When Rb2K2BeAsP [R3m, rhombohedral] is calculated with HSE06, the volume is 35.7 Å³/atom.
We ran LDA+U on PbMgC2O6 [R-3] and found that its volume is 11.1 Å³/atom.
We ran MS-PBEl on ZrTi3N2 [Imma, orthorhombic] (pressurized to 8 GPa) and found that its volume is 12.9 Å³/atom.
When K2ZnSnSeTe3 [Cm, monoclinic] is calculated with vdW-DF2, the volume is 38.6 Å³/atom.
We ran PBEsol on rhombohedral KNbO3 [R3m] and found that its volume is 12.8 Å³/atom. When KNbO3 (P4mm) is measured, the volume is 12.98 Å³/atom (diffraction).
When Y2C3N6 [C2/m, monoclinic] is calculated with MS1, the volume is 12.9 Å³/atom.
We ran PET-OMat-S (machine-learned potential) on CdPt5As [P4/mmm, tetragonal] and found that its volume is 16.8 Å³/atom.
When InGa3NAs3 [Pm] (+1% biaxial strain in the (010) plane) is calculated with HSE06, the volume is 21.0 Å³/atom.